Within rev-vdW-DF2, niobium pentafluoride (NbF5) (P4/n) (at 3 GPa) is found to have a volume of 12.4 Å³/atom. In experiments on NbF5 (C2/m) at ambient pressure, the volume is 14.72 Å³/atom (diffraction).
Within HLE17, RbRhS2 (R-3m) is found to have a hole mass (harmonic mean over directions) of 1.414 m_e.